{"formula": "MnPtPdNi5", "sg": "Pmmm", "xc": "SevenNet-0 (machine-learned potential)", "remark": "without LO-TO splitting", "ω_max(Γ) [cm^-1]": 260}
{"formula": "1T-tin diselenide", "case": "+2.25% uniaxial strain parallel to [11-20]", "xc": "PET-OMat-S+D3(BJ) (machine-learned potential)", "remark": "without LO-TO splitting", "ω_max(Γ) [cm^-1]": 234}
{"formula": "Cu₂O (cuprous oxide)", "sg": "Pn-3m", "case": "-3% uniaxial strain parallel to [111]", "xc": "PBE+U", "remark": "without LO-TO splitting", "ω_max(Γ) [cm^-1]": 593, "expt.": "unstrained Cu2O (Pn-3m): highest zone-centre phonon = 79 meV, or 637 cm⁻¹ (Γ4- (Γ15-) mode)"}
{"formula": "LaBiS3", "sg": "P3m1", "xc": "DFT (PBE)", "remark": "without LO-TO splitting", "ω_max(Γ) [cm^-1]": 248}
{"formula": "wurtzite indium antimonide", "case": "+1.2% biaxial strain parallel to (11-20)", "xc": "DFT (PBE)", "remark": "without LO-TO splitting", "ω_max(Γ) [cm^-1]": 165, "expt.": "unstrained InSb (zincblende, F-43m): highest zone-centre phonon = 179.6 cm⁻¹ (300 K, polarized micro-Raman)"}
{"formula": "Ge₂ZrTiO₆", "sg": "Fm-3m", "xc": "MACE-MPA-0 (machine-learned potential)", "remark": "without LO-TO splitting", "ω_max(Γ) [cm^-1]": 837}
{"formula": "LiBaBi", "sg": "P-62m", "case": "+2% uniaxial strain parallel to [0001]", "xc": "PBE+D3", "remark": "without LO-TO splitting", "ω_max(Γ) [cm^-1]": 252}
{"formula": "diamond cubic silicon", "xc": "DFT (PBE)", "remark": "without LO-TO splitting", "ω_max(Γ) [cm^-1]": 502, "expt.": "highest zone-centre phonon = 520.2 cm⁻¹ (diamond, single crystal, 298 K, Raman scattering)"}
{"formula": "Ca2SSe", "sg": "P-6m2", "xc": "DFT (PBE)", "remark": "without LO-TO splitting", "ω_max(Γ) [cm^-1]": 223}
{"formula": "HfAu2", "sg": "I4/mmm", "xc": "PET-OMat-S (machine-learned potential)", "remark": "without LO-TO splitting", "ω_max(Γ) [cm^-1]": 140}
{"formula": "Sn₃Si₂GeS₁₂", "sg": "P1", "xc": "SevenNet-0 (machine-learned potential)", "remark": "without LO-TO splitting", "ω_max(Γ) [cm^-1]": 491}
{"formula": "In₅ScN₆", "sg": "P31m", "xc": "r²SCAN+D3(BJ)-ATM", "remark": "without LO-TO splitting", "ω_max(Γ) [cm^-1]": 598}
{"formula": "BaPbRu₂O₆", "sg": "I-42m", "xc": "MACE-MPA-0 (machine-learned potential)", "remark": "without LO-TO splitting", "ω_max(Γ) [cm^-1]": 539}
{"formula": "Pt₃CoSi₄", "sg": "Pm", "xc": "PET-OMat-S (machine-learned potential)", "remark": "without LO-TO splitting", "ω_max(Γ) [cm^-1]": 442}
{"formula": "ScAlO₃ (scandium aluminate)", "sg": "R3c", "case": "(0001) plane strained biaxially by +3%, remaining dimensions unchanged", "xc": "rigid-ion Morse (force field)", "remark": "without LO-TO splitting", "ω_max(Γ) [cm^-1]": 772}
{"formula": "MgSiO3", "sg": "R3c", "xc": "r2SCAN meta-GGA", "remark": "without LO-TO splitting", "ω_max(Γ) [cm^-1]": 859, "expt.": "MgSiO3 (R-3): highest zone-centre phonon = 802 cm⁻¹ (powder, 293 K, Raman spectroscopy)"}